BaMgPF (P4/nmm): theory against experiment

Lattice constant c: calculated: r2SCAN+rVV10 9.435 Å; HSE06 9.54 Å; r2SCAN 9.518 Å | expt.: 9.503 Å (LaOAgS-type (1111) tetragonal, 293 K, powder XRD)
Lattice constant a: calculated: HSE06 4.313 Å; r2SCAN+rVV10 4.3 Å; r2SCAN 4.319 Å | expt.: 4.31 Å (LaOAgS-type (1111) tetragonal, 293 K, powder XRD)